Calculated properties

| Crystal | Symmetry | System | experimental value | Functional | Remark | Result |
|---|---|---|---|---|---|---|
| Zr₃Se₂Te₄ | P3̄m1 | - | - | rVV10 | - | lowest optical phonon at the zone centre (negative if imaginary) 21.18 cm⁻¹ |
| Ni₄AuPdRh₂Ge₄ | I4mm | -0.8% biaxial strain parallel to (001) | - | DFT (PBEsol) | - | lowest optical phonon at the zone centre (negative if imaginary) 63.17 cm⁻¹ |
| lanthana | P3̄m1 | at a pressure of 8 GPa | La2O3 (P-3m1) at ambient pressure: highest zone-centre phonon 408 cm⁻¹ (single crystal, Raman spectroscopy) | DFT (r2SCAN) | without LO-TO splitting | top optical phonon 465 cm⁻¹ |
| PbAu₂BaTe₄ | I222 | - | - | DFT (r2SCAN) | - | energy of formation -0.59 eV per atom |
| GaAlSb2S6 | R3m | - | - | HSE06+D3(BJ) | - | calculated band gap 0.82 eV |
| ordered Zr₀.₇₅Ti₀.₂₅O₂ | P4̄3m | +1.6% biaxial strain parallel to (001) | - | DFT (r2SCAN) | - | density 5.586 g/cm³; mean distance to the nearest neighbour 1.998 Å; shortest distance from O to its first shell of neighbours 1.861 Å; longest distance from O to its first shell of neighbours 2.133 Å; strain normal to the (001) plane -1.111 % |
| Rb₄NaNBr₂ | R3̄m | - | - | MACE-MPA-0 (machine-learned potential) | doubtful: it relaxed to a cell whose proportions differ from the given one's by over 8% | elastic constant C11 11.94 GPa; elastic constant C12 9.19 GPa; elastic constant C13 8.25 GPa; elastic constant C33 10.08 GPa; elastic constant C44 7.69 GPa |
| In₂SSe₂ | I4₁md | - | - | DFT (r2SCAN) | - | lattice constant a 7.483 Å; lattice constant c 12.14 Å; density 4.099 g/cm³; mean distance to the nearest neighbour 2.491 Å; mean distance from In to its 4 nearest neighbours 2.585 Å |
| Ba2LaFeO6 | Fm-3m | - | - | BLYP | not the ground state | largest spin moment on one atom 2.443 μB |
| WSc₆O₁₂ | R3̄ | - | - | DFT (r2SCAN) | - | static permittivity 30.0 |
| Sn₂AuCu₂Ag | I4mm | shear strain of +1.8% between the [110] and [001] directions | - | HISS+SOC | - | calculated band gap 0.00 eV |
| CuAgF₆ | P312 | shear strain of +3.6% between the [112̄0] and [11̄00] directions | - | DFT (PBEsol) | - | lowest optical phonon at the zone centre (negative if imaginary) 131.2 cm⁻¹ |
| AlGa₅P₂As₄ | R3 | +1.2% [11̄00] uniaxial strain | - | DD-r²SCANH | - | calculated smallest direct gap 1.663 eV |
| InSn | P4/mmm | at 3 GPa | - | MACE-MPA-0 (machine-learned potential) | doubtful: it relaxed to a cell whose proportions differ from the given one's by over 8% | volume 25.7 Å³ per atom |
| Fe₃MoSi₂ | P4/mmm | - | - | DFT (PBEsol) | - | volume 11.0 Å³ per atom |
| Y₂LaO₄I | P4/mmm | - | - | MACE-MPA-0 (machine-learned potential) | without LO-TO splitting | top optical phonon 518 cm⁻¹ |
| Ga₄PAs₂Sb | Pmm2 | - | - | DFT (PBEsol) | - | shear modulus (Hill average) 41.60 GPa; Young's modulus (Hill average) 103.5 GPa; Poisson's ratio (Hill average) 0.244; Vickers hardness (empirical estimate) 6.281 GPa; longitudinal speed of sound in a polycrystal 4.869 km/s |
| NiPt | R3̄m | +0.5% biaxial strain parallel to (112̄0) | - | DFT (r2SCAN) | without LO-TO splitting | top optical phonon 226 cm⁻¹ |
| Zn₂PBr | I4̄2d | - | - | DFT (PBEsol) | - | energy of formation -0.47 eV per atom |
| KRbTeSe | P3m1 | - | - | DFT (r2SCAN) | - | volume 41.2 Å³ per atom |
| TaRbOIBr₃ | P1 | - | - | r²SCAN+D3(BJ) | - | highest zone-centre vibration of the computed cell 563.5 cm⁻¹; energy of mixing from RbTaOBr4 and RbTaOI4 in the C2 structure 7.126 meV/atom |
| SnNaI₃ | Cmc2₁ | - | - | rVV10 | without LO-TO splitting | top optical phonon 158 cm⁻¹ |
| K4BeBi2 | R-3m | - | - | DFT (r2SCAN) | - | mean electron mass 0.23 electron masses |
| Ti3Mo3Al2 | Pmm2 | on the lattice of W3Mo3Al2 | - | DFT (r2SCAN) | - | mean distance to the nearest neighbour 2.529 Å; mean distance from the Ti site to its 14 nearest neighbours 2.881 Å |